Computed values

| formula | symmetry | case | method | computed band-gap energy [eV] | measured |
|---|---|---|---|---|---|
| NiAuSn4 | P4/mmm | (101) surface, 11.2 Å film | BEEF-vdW | 0.0 | - |
| Y2Mo2Ge2C | - | (100)-oriented film, film thickness ~9 Å, plane indexed on the ordered lattice, Nb replacing the outermost Mo atoms | HSE | 0.0 | - |
| Ti2Co3Si | P63/mmc | (10-10) surface, 8.3 Å film | HSE | 0.0 | - |
| YNi3Si2 | P6/mmm | - | r²SCAN | 0.0 | - |
| Mg2Zn4SeS4Te | Cm | - | LDA | 1.1 | - |
| CeAu4ZnGa | I-4m2 | - | LDA | 0.0 | - |
| NaMoO3F | P21/m | (010) surface, 7.4 Å thick | MS2 | 3.4 | - |
| Ag2HgSnSe2Te2 | Fmm2 | - | GGA-PBEsol | 0.0 | - |
| YbNi4P2 | P42/mnm | (001) surface, 5.3 Å thick | HSE | 0.0 | bulk YbNi4P2 (P42/mnm): band gap 0 eV (metallic, no gap) |
| Mg2YAu | Cmcm | (001) surface, 12.0 Å thick | HSE | 0.0 | - |
| Hf4AlP | I422 | - | r²SCAN | 0.0 | - |
| ceria (CeO2) | Fm-3m | - | r²SCAN | 2.2 | band gap 3.2 eV (bulk) |
| HfCo6Zn5 | Cmmm | (010) surface, 18.2 Å thick | HSE | 0.0 | - |
| Ti3Nb2Ru5 | P2/m | (110) surface, 8.4 Å thick | GGA-PBEsol | 0.0 | - |
| PbMnBr4 | P2/m | two-dimensional (2D) nanosheet, number of layers: 1 | HSE06+D3 | 3.9 | - |
| lanthanum disulfide | Immm | - | sX-LDA | 2.0 | - |
| Sc6Bi3Te2S | C2/m | - | HSE | 0.0 | - |
| MgIn2 | Cm | (010) surface, 5.0 Å thick | GGA-PBEsol | 0.0 | - |
| CaLa2As2 | P4/mbm | - | r²SCAN+D3(BJ) | 0.0 | - |
| La4In2O | I4/mmm | (100) surface, 9.8 Å thick | HSE | 0.0 | - |
| YScTe4 | C2/c | - | GGA-PBEsol | 0.0 | - |
| TaNb3N4O4 | C2 | - | PBEsol+DMFT | 1.9 | - |
| barium titanate | C2/c | - | HSE | 5.9 | BaTiO3 (perovskite): band gap 3.2 eV (approximate, undoped) |
| YSO | Cmce | - | HSE | 2.2 | - |
| MgZn3O4 | P21/m | - | LDA | 1.6 | Mg0.25Zn0.75O (alloy, wurtzite, P63mc): band gap 3.8 eV (film, 300 K, optical absorption) |
| TiV6Mn2 | C2/m | (100) surface, 8.8 Å thick | HSE | 0.0 | - |
| Pt8Ge | I4/mmm | - | HSE | 0.0 | - |
| Ag4Al5 | P-1 | (100) surface, 8.1 Å film | HSEsol | 0.0 | - |
| In3GaSe4 | Pm | two-dimensional (2D) nanosheet, number of layers: 1 | HSE06@PBE | 2.3 | - |
| YTaAl | P4/nmm | - | HSE12 | 0.0 | - |
| europium hydride bromide | P4/nmm | (100) surface, 6.1 Å thick | HISS | 2.8 | - |
| VHfTaC3 | I4mm | (100) surface, 6.3 Å thick | HSE | 0.0 | - |